First-principles data

Y2S2Se (No. 71), under +6.75% shear between [010] and [100] / evGW0@r²SCAN / calculated band gap 3.09 eV
MgLaPt2P2 (P-3m1) / PET-OMat-S (machine-learned potential) / energy of formation -1.06 eV/atom
Si3Ge2Sn (P3m1), -0.8% uniaxial strain along [0001] / DFT-HSE06 / calculated smallest direct gap 0.580 eV / energy relative to the unstrained cell 0.732 meV/atom / uniaxial stress, positive in tension -1.301 GPa
PbO2 (Pnnm), at 4.5 GPa / DFT-HSE06 (remark: doubtful; without LO-TO splitting) / top optical phonon 704 cm-1; vs experimental value: PbO2 (P42/mnm) at ambient pressure: highest zone-centre phonon 653 cm⁻¹ (Raman)